Experimentally, undoped Gd2O3 (Ia-3) has a band gap of 5.6 eV. Within B3LYP, Lu incorporated on the Gd sublattice (site 1 of 2) in Gd2O3 (gadolinia) [Ia-3] (1 of 16 replaced) is found to have a theoretical largest energy gap near the Fermi level of 5.439 eV, a theoretical E_LUMO − E_HOMO of 5.439 eV, a cell spin magnetic moment of 105 Bohr magnetons and a maximum local spin moment of 6.914 Bohr magnetons.

The (100) surface of MnRh5Cu2 [I4/mmm] (3.8 Å film) was studied in r2SCAN (remark: doubtful), where its work function Φ equals 4.62 eV.

Within MS0, S substituting for As (site 3 of 4) in In3Ga3P2As4 [P1] (1 in 8) (remark: doubtful: it includes the strain energy of another functional's geometry) is found to have a substitution energy E_sub of -0.01 eV.

Ga6NP3As2 [Pm] was studied in HSE06, where its theoretical E_LUMO − E_HOMO equals 0.196 eV.

In experiments on Mg2GeO4 (Fd-3m), the volume is 10.01 Å³/atom (diffraction). Mg2GeO4 [Cmc21] was studied in PBEsol, where its volume per atom equals 9.4 Å³/atom.

Within PBEsol, ordered Hg0.25Zn0.75S0.5Se0.5 [Pmm2] is found to have a volume per atom of 22.2 Å³/atom.

Within SOGGA, the (110) surface of TiRu5Si4 [P4/mmm] (8.3 Å film) is found to have a N(E) within ~0.2 eV of E_F of 0.474 states/eV per atom.

Ge4Se5O3 [P1] was studied in PBEsol, where its CBM effective mass equals 0.28 mₑ.

Within SG4, a neutral Ga-on-Zn antisite in Ca2ZnGa6 [C2/m] (36-atom cell, from the pure elements) (remark: doubtful: it includes the strain energy of another functional's geometry) is found to have a formation energy of -0.10 eV.

Within LAK, Sn5Se7 [C2/m] (remark: doubtful: it includes the strain energy of another functional's geometry) is found to have a ΔE_f of -0.33 eV per atom.

N incorporated on the S sublattice (next to 3 Cu and 1 Ge) in Cu2GeS3 (copper germanium sulfide) [Imm2] (1 of 15 replaced) was studied in SevenNet-0 (machine-learned potential), where its substitution energy E_sub equals 1.60 eV.

an Al6Zn2Ni(10-10) slab [P-62m] (6.0 Å thick film) was studied in r2SCAN, where its surface formation energy equals 0.96 J/m².

Within r2SCAN, ordered Hf0.5Zr0.5O2 [I4_1md] is found to have a ΔE_f of -3.74 eV per atom.

Hf incorporated on the Zr sublattice in Rh2ZrSc [Fm-3m] (1 of 8 replaced) was studied in r2SCAN, where its cell length a equals 6.494 angstrom, its average nearest-neighbor distance at the 8-coordinate dopant site equals 2.795 angstrom and its change in average atomic volume equals -0.184 %.

Within HSE06, foordite SnNb2O6 is found to have an average nearest-neighbor distance around Nb (CN = 6) of 2.005 angstrom.

The (100) surface of NaAgIn2Te4 [I-42m] (16.0 Å film) was studied in HSE06, where its average distance from each atom to its closest neighbor equals 2.795 angstrom, its slab thickness between the outermost nuclei equals 16.49 angstrom and its minimum nearest-neighbour distance equals 2.620 angstrom.

an Au2K2Cs(100) slab [Cmc2_1] (10.3 Å thick film) was studied in PET-MAD-S 1.6 (machine-learned potential), where its surface formation energy equals 0.23 J/m².

Within rVV10, ordered Zr0.75Ti0.25Te2 [C2/m] is found to have a N(E) within ~0.4 eV of E_F of 0.405 states/eV per atom.

Within r2SCAN, a MnTiO4(100) slab [I-4m2] (5.6 Å thick film) is found to have a magnetic moment per atom of 0.50 μB per atom.

In experiments on bulk HfO2 (monoclinic, P21/c), the smallest direct gap is 5.61 eV (powder, 300 K, diffuse reflectance). Within PBEsol, a ferroelectric orthorhombic hafnia(110) slab (10.9 Å thick film) is found to have a theoretical E_g^dir of 4.003 eV.

Within r2SCAN, Ag2LiCl3 [I4/mmm] is found to have a Hill shear modulus of 6.82 GPa, a Young's modulus (Voigt–Reuss–Hill average) of 19.47 GPa, a ν (Hill average) of 0.427, an isotropic aggregate V_P of 3.460 km s⁻¹, a speed of sound (shear waves, polycrystal) of 1.234 km s⁻¹ and a θ_D from the mean sound velocity of 152.9 K.

a GaPd2Sc2(100) slab [Immm] (8.5 Å thick film) was studied in vdW-DF3-opt1 (remark: doubtful: it includes the strain energy of another functional's geometry), where its surface formation energy equals 1.64 J/m².

Within optB88-vdW, I incorporated on the Te sublattice (3-fold site) in Ga2MgTe4 [R-3m] (x_I = 6.25%) is found to have a theoretical E_LUMO − E_HOMO of 0.000 eV.

Within PBEsol+DMFT, the (010) surface plane of cobaltite (cobalt sulfarsenide) (5.5 Å thick film) is found to have a largest local d moment surviving at long times in the paramagnet of 0.084 Bohr magnetons and a largest instantaneous d-electron local moment of 1.379 Bohr magnetons.

The (11-20) surface of NaGdSe2 [R-3m] (8.3 Å film) was studied in HSE06 (remark: doubtful: it includes the strain energy of another functional's geometry), where its surface formation energy equals 0.71 J/m².

A neutral Au vacancy (site 1 of 3) in ZnAu4Ba2Ge3 [P-4m2] (30-atom supercell) was studied in HSE06, where its N(E) within ~0.4 eV of E_F equals 0.359 states/eV per atom.

Pd substituting for Si in orthorhombic PtSi [Pnma] (1 in 16) was studied in MACE-MPA-0 (machine-learned potential), where its substitution energy E_sub equals 0.57 eV.

Within PBEsol, chalcopyrite silver indium selenide [I-42d] is found to have a Hill shear modulus of 14.36 GPa, a Young's modulus (Voigt–Reuss–Hill average) of 39.59 GPa, a C11 of 65.63 GPa, a C12 of 48.75 GPa, a C13 of 48.35 GPa and a C33 of 64.57 GPa.

A neutral Pd vacancy (3-fold site) in Pd4Sr3Sb4 [Immm] (33-atom supercell) was studied in PBEsol, where its N(E) within ~0.4 eV of E_F equals 0.484 states/eV per atom.

Within r2SCAN, Al4Ti7NaN4 [Aem2] (far configuration) is found to have a N(E) within ~0.4 eV of E_F of 0.384 states/eV per atom.

Within r2SCAN, a CoCrTi2(110) slab [Fm-3m] (8.4 Å thick film) (remark: doubtful) is found to have a theoretical energy gap of 0.00 eV.

Within r²SCAN+rVV10, a BiMnCuSe3(010) slab [P2_1/m] (7.9 Å thick film) (remark: not the ground state) is found to have an electron affinity χ of 4.27 eV.